- TaNbN in P31m, no. 157, neutral N_i center, 27-atom supercell, elemental reference states: DFT (PBEsol) defect formation enthalpy ΔH_f -1.57 eV
- WSSe in R3m, no. 160, nanosheet, 2-layer slab: DFT-LDA (remark: doubtful) effective mass of electrons 0.66 m0
- ZrCuSiAs in P4/nmm: DFT (PBEsol) lattice constant a 3.640 Å, lattice parameter c 9.513 Å, density 6.793 g cm⁻³, mean nearest-neighbor separation 2.572 Å, minimum distance between any two atoms 2.489 Å; vs observed: a = 3.674, c = 9.571 Å
- ordered Sn0.125Si0.875 in P-43m, no. 215, neutral Si_Sn center, 64-atom supercell, Sn-rich conditions: revTPSS (remark: doubtful: it includes the strain energy of another functional's geometry) defect formation enthalpy ΔH_f -0.72 eV
- ordered Hf0.25Zr0.25Ti0.5O2 in Pm, no. 6: r2SCAN meta-GGA (remark: doubtful: it includes the strain energy of another functional's geometry) formation energy from the elements -3.44 eV atom⁻¹
- Sb4AsTe4Br in Cm, sheet, 1 layer: vdW-DF-cx (remark: doubtful) conduction band minimum below the vacuum level 4.50 eV
- Al4SiO8 in C2/m, no. 12, (001) surface, slab thickness = 7.4 Å: DFT (PBE) conduction band minimum below the vacuum level 4.17 eV
- W3MoSe8 in Pmm2, Br substituting for Se (site 4 of 4), 6.25% Br: PBE+D3(BJ) lattice constant a 3.274 Å, b lattice parameter 12.80 Å, lattice parameter c 5.671 Å, ⟨d_NN⟩ (dopant site, 3-fold coordination) 2.620 Å, volume change per atom -0.227 %
- PbSbAsO6 in P312, no. 149: DFT-LDA V/N 13.3 Å^3/atom
- pyrite-type ruthenium disulfide in Pa-3, no. 205, (001) surface, slab thickness = 8.4 Å: r2SCAN meta-GGA mean nearest-neighbor separation 2.212 Å, slab thickness between the outermost nuclei 6.821 Å, minimum distance between any two atoms 2.174 Å
- IrO2 (iridium oxide) in P42/mnm, no. 136, (100) surface, slab thickness = 9.1 Å: DFT (PBE) workfunction 6.27 eV
- Cd3SnS4 in Cmmm, As substituting for S (next to 4 Cd and 2 Sn), 12.5% As: DFT (PBEsol) (remark: doubtful: the average over energy may be far from the value at the Fermi level itself, and can even change the other way) N(E) within ~0.4 eV of E_F 0.178 states/eV per atom
- Cd3SeS2 in Imm2, no. 44, (100) surface, slab thickness = 8.4 Å: r2SCAN meta-GGA mean nearest-neighbor separation 2.508 Å, slab thickness between the outermost nuclei 6.915 Å, minimum distance between any two atoms 2.468 Å
- VReSi4 in C2/m: r2SCAN meta-GGA (remark: doubtful: it includes the strain energy of another functional's geometry) formation energy from the elements -0.41 eV atom⁻¹
- RbNa2BO3 in Pmmn, no. 59, Ge_B center, 1/4 substitution: HSE06@PBE calculated maximum gap around the Fermi energy 1.829 eV, calculated HOMO-LUMO gap 1.802 eV, net spin magnetization integrated over the cell 1 Bohr magnetons, largest on-site spin moment 0.133 Bohr magnetons
- InGaAlN3 in P21, no. 4, (100) surface, slab thickness = 14.7 Å: DFT (PBEsol) conduction band minimum below the vacuum level 4.12 eV
- ordered Hf0.5Zr0.5Se2 in P21/m, no. 11: PBE+D3(BJ) calculated HOMO-LUMO gap 0.124 eV
- HfTa2C3, (001) surface slab, t_film ≈ 10 Å, surface ∥ parent {110}_cubic, outermost Ta → Nb: DFT (PBE) N(E) within ~0.2 eV of E_F 0.359 states/eV per atom
- In3Al2GaP3As3 in Cm, (010) surface, 6.1 Å film: PET-OMAD-S (machine-learned potential) surface energy per unit area 0.77 J/m²
- TiAl2, (010) surface slab, thickness ~12 Å, Ir replacing the outermost Al atoms: DFT (PBEsol) mean nearest-neighbor separation 2.668 Å, separation of the outermost nuclei along the surface normal 10.20 Å, distance from a substituted site to the nearest host atom in the film 2.559 Å
- CoCuSi4 in R-3m, no. 166, Ge_Si center (10-fold site), biaxial ε_∥ = +4.5% in (0001) ({111} in cubic indices), 1/16 substitution: DFT (PBE) substitution energy 0.36 eV
- beta-indium monoselenide, As_Se center, 1/16 substitution: PBE+rVV10L (remark: doubtful: it includes the strain energy of another functional's geometry) substitution energy 1.53 eV
- ordered Mg0.75Cd0.25O in P3m1, no. 156: SevenNet-0 (machine-learned potential) compression modulus 103 GPa
- In2AlN2As in Pm, no. 6, Se_N center (site 1 of 4), with 25% selenium: DFT (PBE) N(E) within ~0.4 eV of E_F 0.191 states/eV per atom
- ordered Zr0.5Ti0.5N in R-3m, no. 166, (10-10) surface, slab thickness = 5.3 Å: optB86b-vdW N(E) within ~0.2 eV of E_F 0.573 states/eV per atom
- Na3InCo2O6 in C2/m, no. 12: DFT (PBEsol) (remark: doubtful) harmonic mean of the directional hole effective masses 3.513 m0
- LuScSi2O7 in C2, no. 5: SevenNet-l3i5 (machine-learned potential) V/N 12.2 Å^3/atom
- Al2CS in R3m, no. 160, (11-20) surface, slab thickness = 5.2 Å: HSE06 hybrid DFT conduction band minimum below the vacuum level 4.09 eV
- CuPt-type In0.5Ga0.5P, (11-20) surface, slab thickness = 8.0 Å: DFT (PBEsol) calculated energy band gap 1.25 eV; vs observed: bulk In0.5Ga0.5P (CuPt-ordered, R3m): band gap = 1.8 eV (298 K, spontaneously ordered sample, approximate value)
- GeBiSbTe4 in R3m, no. 160, neutral Sb_i center, 28-atom supercell: DFT-LDA calculated HOMO-LUMO gap 0.000 eV
- Ru2Al3, (001) film, about 7 Å thick, with Ge for the outermost Al: DFT (PBEsol) (remark: doubtful) N(E) within ~0.2 eV of E_F 0.560 states/eV per atom
- MnP-type nickel monosilicide in Pnma, no. 62, (001) surface, slab thickness = 13.8 Å: DFT (PBE) workfunction 4.43 eV; vs observed: NiSi (Pnma): work function = 4.7 eV